orthorhombic Au2Cu (Fmmm), I4mm-ordered by r2SCAN (remark: doubtful: two programs disagree under PBEsol) => a 4.052 angstrom, lattice parameter b 4.056 angstrom
Cs2SnCl2At2 (I4/mmm) by r2SCAN => a 5.645 angstrom, unit-cell edge length c 19.40 angstrom, volumetric mass density 4.702 g/cc, ⟨d_NN⟩ 3.206 angstrom
tetragonal Ga4HgInSe8 (P-42m), biaxial ε_∥ = +1%, (001) plane by r2SCAN => a 5.684 angstrom, unit-cell edge length c 11.65 angstrom, volumetric mass density 5.410 g/cc, ⟨d_NN⟩ 2.494 angstrom, distance from selenium to the closest atom in its first coordination shell 2.452 angstrom, longest Se–X distance (X = first-shell neighbor) 2.679 angstrom
MnPtZn2 (P4/mmm), at 2.5 GPa by r2SCAN => a 3.787 angstrom, unit-cell edge length c 3.905 angstrom, volumetric mass density 11.29 g/cc, ⟨d_NN⟩ 2.678 angstrom, mean bond length between the Zn site and its 12 nearest neighbours 2.706 angstrom
CuSbF6 (Fm-3m) by r2SCAN => a 8.048 angstrom, volumetric mass density 3.814 g/cc
Heusler Co2GeMn by r2SCAN => a 5.686 angstrom, volumetric mass density 8.866 g/cc, ⟨d_NN⟩ 2.462 angstrom, distance from germanium to the closest atom in its first coordination shell 2.462 angstrom, longest Ge–X distance (X = first-shell neighbor) 2.462 angstrom [experiment: a = 5.748 Å]
tetragonal MgSTe4Zn4 (I-4m2), uniaxial strain ∥ [110]: +3% by HSE06 => a 4.326 angstrom, unit-cell edge length c 30.02 angstrom, volumetric mass density 4.899 g/cc, ⟨d_NN⟩ 2.607 angstrom, distance from zinc to the closest atom in its first coordination shell 2.461 angstrom, longest Zn–X distance (X = first-shell neighbor) 2.658 angstrom
trigonal silver indium telluride (P3m1), biaxial ε_∥ = +0.8%, (0001) plane by PBEsol => a 4.595 angstrom, unit-cell edge length c 7.336 angstrom, volumetric mass density 5.915 g/cc, ⟨d_NN⟩ 2.749 angstrom, distance from tellurium to the closest atom in its first coordination shell 2.707 angstrom, longest Te–X distance (X = first-shell neighbor) 2.919 angstrom [experiment: unstrained AgInTe2 (chalcopyrite, I-42d): density 6.08 g/cm³]
tetragonal FeSiSm (P4/nmm) by PBEsol => a 4.014 angstrom, unit-cell edge length c 6.672 angstrom, volumetric mass density 7.239 g/cc, ⟨d_NN⟩ 2.513 angstrom [experiment: a = 4.031, c = 6.82 Å (PbFCl type)]
tetragonal AgHfMgZr (P4mm) by r2SCAN => a 3.193 angstrom, unit-cell edge length c 8.195 angstrom, volumetric mass density 7.986 g/cc, ⟨d_NN⟩ 2.938 angstrom
orthorhombic CdMgSe2 (Cmc2_1) by PBEsol => a 3.938 angstrom, lattice parameter b 15.98 angstrom, unit-cell edge length c 6.435 angstrom, volumetric mass density 4.832 g/cc, ⟨d_NN⟩ 2.575 angstrom
orthorhombic Ni3Pd (Imm2), spin-polarized, FM by PBEsol => a 2.574 angstrom, lattice parameter b 8.279 angstrom, unit-cell edge length c 4.350 angstrom, volumetric mass density 10.12 g/cc, ⟨d_NN⟩ 2.493 angstrom
cubic bismuth monotelluride (Fm-3m) by r2SCAN => a 6.469 angstrom, volumetric mass density 8.259 g/cc, ⟨d_NN⟩ 3.234 angstrom, distance from tellurium to the closest atom in its first coordination shell 3.234 angstrom, longest Te–X distance (X = first-shell neighbor) 3.234 angstrom [experiment: a = 6.47 Å (halite, 298 K); BiTe (tsumoite, P-3m1): density 8.16 g/cm³ (measured specific gravity)]
rhombohedral Pd3Se2 (R32) by r2SCAN => a 6.457 angstrom, unit-cell edge length c 7.852 angstrom, volumetric mass density 8.384 g/cc, ⟨d_NN⟩ 2.544 angstrom
rhombohedral MoSSe9Ta4 (R3m), biaxial ε_∥ = -1.2%, (0001) plane by r2SCAN+rVV10 => a 3.372 angstrom, unit-cell edge length c 96.77 angstrom, volumetric mass density 8.170 g/cc, ⟨d_NN⟩ 2.554 angstrom, distance from sulfur to the closest atom in its first coordination shell 2.463 angstrom, longest S–X distance (X = first-shell neighbor) 2.463 angstrom
monoclinic C6F4I2 (P2_1/c), biaxial ε_∥ = +1%, (001) plane by HSE06+D3 => a 8.227 angstrom, lattice parameter b 6.119 angstrom, unit-cell edge length c 9.135 angstrom, volumetric mass density 2.962 g/cc, ⟨d_NN⟩ 1.466 angstrom, distance from fluorine to the closest atom in its first coordination shell 1.336 angstrom [experiment: C6F4I2 (P21/c): a = 6.219, b = 11.617, c = 5.788 Å (180 K, X-ray diffraction, on the paper's own axes)]
rhombohedral AlAs3Ga4N2 (R3m) by r2SCAN => a 3.671 angstrom, unit-cell edge length c 45.54 angstrom, volumetric mass density 5.235 g/cc, ⟨d_NN⟩ 2.170 angstrom, distance from arsenic to the closest atom in its first coordination shell 2.340 angstrom, longest As–X distance (X = first-shell neighbor) 2.444 angstrom
rhombohedral C8Si4TaTi3 (R3m), at 6 gigapascals by r2SCAN => a 3.157 angstrom, unit-cell edge length c 64.03 angstrom, volumetric mass density 4.802 g/cc, ⟨d_NN⟩ 1.919 angstrom, distance from silicon to the closest atom in its first coordination shell 1.877 angstrom, longest Si–X distance (X = first-shell neighbor) 1.917 angstrom
orthorhombic CoGeZr (Pnma), uniaxial strain ∥ [010]: +2% by r2SCAN => a 6.516 angstrom, lattice parameter b 4.002 angstrom, unit-cell edge length c 7.113 angstrom, volumetric mass density 7.976 g/cc, ⟨d_NN⟩ 2.509 angstrom, distance from zirconium to the closest atom in its first coordination shell 2.743 angstrom
Cu4AuSn (C2) by r2SCAN => a 8.060 angstrom, lattice parameter b 4.741 angstrom, unit-cell edge length c 5.250 angstrom, volumetric mass density 11.10 g/cc, ⟨d_NN⟩ 2.626 angstrom, lattice angle β of the conventional cell 121.8 deg
orthorhombic Al5Ga3N8 (C222), uniaxial strain ∥ [100]: -0.75% by HSE06 => a 5.757 angstrom, lattice parameter b 8.249 angstrom, unit-cell edge length c 5.797 angstrom, volumetric mass density 5.503 g/cc, ⟨d_NN⟩ 2.025 angstrom, distance from gallium to the closest atom in its first coordination shell 2.038 angstrom
monoclinic Ag10SSeTe4 (C2), at 4.5 gigapascals by r2SCAN => a 4.483 angstrom, lattice parameter b 13.20 angstrom, unit-cell edge length c 12.64 angstrom, volumetric mass density 7.559 g/cc, ⟨d_NN⟩ 2.592 angstrom, distance from tellurium to the closest atom in its first coordination shell 2.699 angstrom
cubic double perovskite lead scandium niobate by HSE06 => a 8.118 angstrom, volumetric mass density 8.047 g/cc, ⟨d_NN⟩ 2.164 angstrom
CdZnSe2 (P3m1), -1.2% biaxial strain in the (0001) plane by PBEsol => a 4.079 angstrom, unit-cell edge length c 6.899 angstrom, volumetric mass density 5.608 g/cc, ⟨d_NN⟩ 2.484 angstrom, distance from zinc to the closest atom in its first coordination shell 2.435 angstrom, longest Zn–X distance (X = first-shell neighbor) 2.476 angstrom
niobium gallium carbide MAX phase (P6_3/mmc), uniaxial strain ∥ [0001]: +1% by r2SCAN => a 3.127 angstrom, unit-cell edge length c 13.69 angstrom, volumetric mass density 7.665 g/cc, ⟨d_NN⟩ 2.349 angstrom, distance from gallium to the closest atom in its first coordination shell 2.838 angstrom, longest Ga–X distance (X = first-shell neighbor) 3.127 angstrom [experiment: unstrained Nb2GaC (Cr2AlC type, P63/mmc): a = 3.131 Å; unstrained Nb2GaC (P63/mmc): density 7.73 g/cm³]
Ba2IrNiO6 (Fm-3m) by PBEsol => a 7.970 angstrom, volumetric mass density 8.154 g/cc, ⟨d_NN⟩ 2.136 angstrom
orthorhombic BaCuZn2 (Cmcm), uniaxial strain ∥ [100]: +0.75% by r2SCAN => a 4.151 angstrom, lattice parameter b 11.73 angstrom, unit-cell edge length c 7.481 angstrom, volumetric mass density 6.047 g/cc, ⟨d_NN⟩ 2.672 angstrom, distance from zinc to the closest atom in its first coordination shell 2.512 angstrom
triclinic Bi4CoP4Rh3 (P1) by r2SCAN => a 6.263 angstrom, lattice parameter b 6.333 angstrom, unit-cell edge length c 6.359 angstrom, volumetric mass density 9.554 g/cc, ⟨d_NN⟩ 2.414 angstrom, distance from phosphorus to the closest atom in its first coordination shell 2.236 angstrom
tetragonal Cu3SbTe4 (I-42m), biaxial ε_∥ = +1%, (001) plane by r2SCAN => a 6.138 angstrom, unit-cell edge length c 11.94 angstrom, volumetric mass density 6.077 g/cc, ⟨d_NN⟩ 2.603 angstrom, distance from antimony to the closest atom in its first coordination shell 2.849 angstrom, longest Sb–X distance (X = first-shell neighbor) 2.849 angstrom
cubic Ge6Hf4Pt7 (Im-3m), at 2.5 gigapascals by r2SCAN => a 8.241 angstrom, volumetric mass density 14.92 g/cc, ⟨d_NN⟩ 2.650 angstrom, mean bond length between the Hf site and its 12 nearest neighbours 2.934 angstrom
monoclinic Au5Co (C2/m) by r2SCAN (remark: doubtful: two programs disagree under PBEsol) => a 9.449 angstrom
orthorhombic CH3SiNO (Pnma), at 2 gigapascals by r2SCAN+D3(BJ) => a 7.591 angstrom, lattice parameter b 5.889 angstrom, unit-cell edge length c 6.664 angstrom, volumetric mass density 1.630 g/cc, ⟨d_NN⟩ 1.345 angstrom, distance from nitrogen to the closest atom in its first coordination shell 1.191 angstrom [experiment: CH3SiNO (Pnma): a = 7.96, b = 6.52, c = 7.1 Å (single crystal, 138 K, single-crystal X-ray diffraction, on the paper's own axes)]